## ErSeF in P4/nmm, on the lattice of ErSF
PBEsol results
N(E) within ~0.2 eV of E_F: 2.154 states/eV per atom
spin polarisation near the Fermi level: -89.99 %
largest local magnetic moment (spin contribution): 2.674 Bohr magnetons

## Ti3ZnAl3Si2 in #189, in the unit cell of Sc3ZnAl3Si2
PBEsol+SOC results
N(E) within ~0.2 eV of E_F: 0.788 states/eV per atom
largest local magnetic moment (spin contribution): 0.120 Bohr magnetons
largest orbital moment magnitude on any atom: 0.001 Bohr magnetons

## Sn2SSeTe2 in #156, +1% (0001) biaxial strain
r2SCAN-L results
N(E) within ~0.2 eV of E_F: 0.195 states/eV per atom

## ScNiGe in #186
TPSS results
N(E) within ~0.2 eV of E_F: 0.652 states/eV per atom

## hexagonal close-packed aluminum
WC results
N(E) within ~0.2 eV of E_F: 0.410 states/eV per atom
average band velocity magnitude at E_F: 14.99 10⁵ m/s
unscreened plasma energy averaged over polarisation directions: 12.74 eV
ab-plane unscreened plasma frequency: 12.49 eV
ω_p ∥ c: 13.23 eV
ρ_0λ averaged over transport directions: 4.768 10⁻¹⁶ Ω m²
observed: Al (Fm-3m): plasma energy = 14.8 eV, plasma energy = 15 eV, product of resistivity and mean free path = 7.6 10⁻¹⁶ Ω m² (single crystal, by Fuchs' model, residual resistivity against thickness); Al (fcc, Fm-3m): plasma energy = 14.75 eV (optical)

## CoCuPd8 in #65
PBEsol results
N(E) within ~0.2 eV of E_F: 1.536 states/eV per atom
spin polarisation near the Fermi level: -39.41 %
largest local magnetic moment (spin contribution): 2.135 Bohr magnetons

## CuAl2-type Ta2Ni
HSE06 results
N(E) within ~0.2 eV of E_F: 0.711 states/eV per atom

## SrRhGa in #129, ε_biax = +1.5% in the (001) plane, all other strains zero
HISS results
N(E) within ~0.2 eV of E_F: 0.137 states/eV per atom
E_strain: 5.203 meV/atom
mean in-plane stress σ_∥ (positive = tensile): 2.289 GPa

## V3PdN in #221
r2SCAN results
N(E) within ~0.2 eV of E_F: 0.908 states/eV per atom
Voigt–Reuss–Hill shear modulus: 97.90 GPa
E_VRH: 259.5 GPa
single-crystal elastic constant C11: 392.9 GPa
single-crystal elastic constant C12: 174.8 GPa
single-crystal elastic constant C44: 91.11 GPa

## Ti6HfAl in #187, +1% (0001) biaxial strain
HSE06 results
N(E) within ~0.2 eV of E_F: 0.581 states/eV per atom
E_strain: 2.773 meV/atom
mean in-plane stress σ_∥ (positive = tensile): 2.407 GPa

## WAuNi2 in #119
r2SCAN results
N(E) within ~0.2 eV of E_F: 0.710 states/eV per atom
average band velocity magnitude at E_F: 2.886 10⁵ m/s

## CuSn2 in #140
MS1 results
N(E) within ~0.2 eV of E_F: 0.390 states/eV per atom

## LaAg3Al in #8
LDA results
N(E) within ~0.2 eV of E_F: 0.506 states/eV per atom

## Ir2PtNi in #119, +0.75% (001) biaxial strain
r2SCAN results
N(E) within ~0.2 eV of E_F: 1.149 states/eV per atom
average band velocity magnitude at E_F: 3.454 10⁵ m/s
E_strain: 2.400 meV/atom
mean in-plane stress σ_∥ (positive = tensile): 3.547 GPa

## BaLuTe2 in #166, in the unit cell of BaLaTe2
r2SCAN results
N(E) within ~0.2 eV of E_F: 0.512 states/eV per atom
average band velocity magnitude at E_F: 5.150 10⁵ m/s
unscreened plasma energy averaged over polarisation directions: 3.474 eV
ab-plane unscreened plasma frequency: 3.591 eV
ω_p ∥ c: 3.228 eV
ρ_0λ averaged over transport directions: 24.39 10⁻¹⁶ Ω m²

## ZrCo2P2 in #164, uniaxially strained by +1% along [11-20]
r2SCAN results
N(E) within ~0.2 eV of E_F: 0.812 states/eV per atom
E_strain: 0.875 meV/atom
uniaxial normal stress (compression negative): 2.027 GPa